Calculated properties

Calculations on BaTaSe3 (P63/mmc) with r²SCAN+rVV10 yield a ΔEf of -1.53 eV/atom.

Calculations on B11 TiAg (P4/nmm) with r2SCAN yield a ΔEf of -0.06 eV/atom. As measured, TiAg (P4/nmm) has a formation enthalpy of -3.199 kJ/mol (powder, direct synthesis calorimetry).

With HSE06, we obtain for AgPtPS2 (P21/c) a ΔEf of -0.47 eV/atom.

With r2SCAN, we obtain for Cu2HgSnTeS3 (Cm, No. 8) a ΔEf of -0.31 eV/atom.

Calculations on Ni6InAs (P4/mmm, No. 123) with r2SCAN yield a ΔEf of -0.10 eV/atom.

With r²SCAN+rVV10, we obtain for GaBF4 (I-42m, No. 121) a ΔEf of -2.62 eV/atom.

With r2SCAN, we obtain for PbZrO4 (P2/c) a ΔEf of -2.32 eV/atom.

Calculations on Ca2GaPN4 (Pmn21) with r2SCAN yield a ΔEf of -0.95 eV/atom.

Calculations on Sc32NiSb31 (Im-3m, No. 229) with r2SCAN yield a ΔEf of -0.66 eV/atom.

Calculations on HfNbN2 (P4/mmm, No. 123) with r²SCAN+rVV10 yield a ΔEf of -1.58 eV/atom.

With r²SCAN+U, we obtain for NaBeMnF5 (P-1, No. 2) a ΔEf of -3.19 eV/atom.

Calculations on Li2Cu3Zn (R-3m, No. 166) with r2SCAN yield a ΔEf of -0.11 eV/atom.

With r²SCAN+rVV10, we obtain for Rb3AuSn4 (Pmmn, No. 59) a ΔEf of -0.38 eV/atom.

Calculations on Ag2CdSiS4 (Pmn21, No. 31) with r2SCAN yield a ΔEf of -0.58 eV/atom.

With r2SCAN, we obtain for Ni2CuSi4 (R-3m, No. 166) a ΔEf of -0.05 eV/atom.

With r2SCAN, we obtain for Y16RhSi31 (Fmm2) a ΔEf of -0.61 eV/atom.